We ran GGA-PBEsol on cubic CoMoNbTi (F-43m, No. 216) (remark: without LO-TO splitting) and found that its top zone-centre optical mode is 254 1/cm.
In experiments on MnSi (P213), the highest zone-centre phonon is 452 cm⁻¹ (single crystal, 17 K, Raman scattering). When B20 MnSi (P213) is calculated with r2SCAN meta-GGA (remark: without LO-TO splitting), the top zone-centre optical mode is 447 1/cm.
When rhombohedral Pb3Sn2Se2Te3 (R3m, No. 160) (uniaxial strain ε = -2.4% along [1-100]) is calculated with r2SCAN meta-GGA (remark: without LO-TO splitting), the top zone-centre optical mode is 144 1/cm.
When Ir2RhCu (P4mm) is calculated with GGA-PBEsol (remark: without LO-TO splitting), the top zone-centre optical mode is 247 1/cm.
We ran GGA-PBEsol on cubic ordered Ni2Sn0.5Si0.5O4 (F-43m, No. 216) (P = 8 GPa) (remark: without LO-TO splitting) and found that its top zone-centre optical mode is 767 1/cm.
We ran GGA-PBEsol on tetragonal CdNaPS4 (I-4, No. 82) (remark: without LO-TO splitting) and found that its top zone-centre optical mode is 541 1/cm.
When trigonal SnGa2Rh2 (P-3m1, No. 164) is calculated with r2SCAN meta-GGA (remark: without LO-TO splitting), the top zone-centre optical mode is 232 1/cm.
When orthorhombic Ba2Sb2O7 (Imma, No. 74) (at the lattice parameters of Sr2Sb2O7) is calculated with GGA-PBEsol (remark: without LO-TO splitting), the top zone-centre optical mode is 792 1/cm.
When orthorhombic ZrRu2N (Cmmm, No. 65) is calculated with MACE-MPA-0 (machine-learned potential) (remark: without LO-TO splitting), the top zone-centre optical mode is 393 1/cm.
When monoclinic ordered Cd0.75Hg0.25S0.25Te0.75 (Pm, No. 6) (P = 1.5 GPa) is calculated with r2SCAN meta-GGA (remark: without LO-TO splitting), the top zone-centre optical mode is 255 1/cm.
We ran PET-OMAD-S (machine-learned potential) on monoclinic ordered Sc0.25In0.5Al0.25N (P2/m, No. 10) (remark: without LO-TO splitting) and found that its top zone-centre optical mode is 620 1/cm.
We ran HSE06 hybrid DFT on alpha-SnS (Pnma) (-0.75% uniaxial strain along [010]) (remark: without LO-TO splitting) and found that its top zone-centre optical mode is 299 1/cm.
We ran SevenNet-l3i5 (machine-learned potential) on orthorhombic InCdNO (Pmc21, No. 26) (remark: without LO-TO splitting) and found that its top zone-centre optical mode is 562 1/cm.
We ran GGA-PBEsol on monoclinic TaGaSe4 (P2/c, No. 13) (remark: without LO-TO splitting) and found that its top zone-centre optical mode is 268 1/cm.
When rhombohedral AuLiH2 (R-3m, No. 166) (uniaxial strain ε = -3% along [11-20]) is calculated with PBEsol+D3 (remark: without LO-TO splitting), the top zone-centre optical mode is 2031 1/cm.
We ran MACE-MPA-0 (machine-learned potential) on cubic ZnIrFeTa (F-43m, No. 216) (remark: without LO-TO splitting) and found that its top zone-centre optical mode is 210 1/cm.